First-principles data

With PBE+U, we obtain for Sr2CaMn2O7 in Cmcm a unit cell dimension a of 20.08 Å, a length of lattice vector b of 5.430 Å and a lattice constant c of 5.392 Å.
Calculations on HfZr3O8 in P1 with DFT (PBEsol) (remark: doubtful) yield a harmonic mean of the directional hole effective masses of 2.699 m_0.
With DFT (PBEsol), we obtain for Fe3CoPt3Ni5 in Pmm2 a density of states within about 0.4 eV of the Fermi energy of 0.896 states/eV per atom, a DOS spin polarization near EF of -48.13 % and a maximum local spin moment of 2.927 μB.
In experiments on SiO2 (P6222), the volume is 13.23 Å³/atom (diffraction). Calculations on high quartz (silicon dioxide) with optB88-vdW yield a volume per atom of 14 A^3/atom.
When unstrained ZnS (F-43m) is measured, the highest zone-centre phonon is 278 cm⁻¹ (at 16 K, by Raman scattering). With Stillinger-Weber (force field), we obtain for wurtzite zinc(II) sulfide (+2.25% uniaxial strain along [0001], other dimensions held) (remark: without LO-TO splitting) a top zone-centre optical mode of 465 1/cm.
With DFT-LDA, we obtain for GaAlP2 in P3m1 (-2.4% biaxial strain in the (11-20) plane) a harmonic mean of the directional hole effective masses of 0.330 m_0, a strain energy Es of 13.55 meV per atom and a half-trace of the in-plane stress tensor (compression negative) of -4.585 GPa.
Calculations on ZrGe3O8 in C222 (-2% biaxial strain in the (100) plane) with DFT (PBEsol) yield a unit cell dimension a of 5.456 Å, a length of lattice vector b of 9.401 Å, a lattice constant c of 5.254 Å, a mass density of 5.386 g/cc, a ⟨dNN⟩ of 1.903 Å and a d_min(Zr–first shell) of 2.033 Å.
With DFT (PBEsol), we obtain for BaSrHf2O6 in Cmmm a mass density of 8.081 g/cc, a ⟨dNN⟩ of 2.201 Å, a unit cell dimension a of 8.188 Å, a length of lattice vector b of 8.227 Å, a lattice constant c of 4.136 Å and an average of the 6 shortest interatomic distances from the Hf site of 2.067 Å.
With DFT (PBE), we obtain for TiSiCO6 in P2 (on the lattice of SiGeCO6) a calculated Eg^dir of 4.058 eV.
Calculations on BaIn2 in P4/nmm with r2SCAN meta-GGA yield a bulk modulus of 31 GPa.
Calculations on In2AlP2As in Imm2 (on the lattice of In2GaP2As) with r2SCAN meta-GGA yield a ⟨dNN⟩ of 2.444 Å and an average of the 4 shortest interatomic distances from the Al site of 2.418 Å.
With DFT (PBE), we obtain for antifluorite dimagnesium germanide in Fm-3m (at 3 GPa) a volume per atom of 22 A^3/atom.
With HSEsol, we obtain for YScInN3 in P3m1 (+1.2% shear strain between [11-20] and [0001]) a calculated electronic band gap of 2.2 eV.
Calculations on Cd2Mn2O7 in Fd-3m with DFT (PBE) yield a total magnetic moment per atom of 0.4 Bohr magnetons per atom.
Experiment gives FeAl (Pm-3m) an ordered moment of 0 μB (for Fe). Calculations on FeAl (iron monoaluminide) in Pm-3m with DFT-LDA yield a density of states within about 0.2 eV of the Fermi energy of 1.064 states/eV per atom, a Fermi-surface average of vF of 3.220 10⁵ m/s, a DOS spin polarization near EF of -74.96 % and a maximum local spin moment of 0.805 μB.
Experimentally, Au (Fm-3m) has a volume of 16.96 Å³/atom (diffraction). With AM05, we obtain for bcc gold a volume per atom of 17 A^3/atom.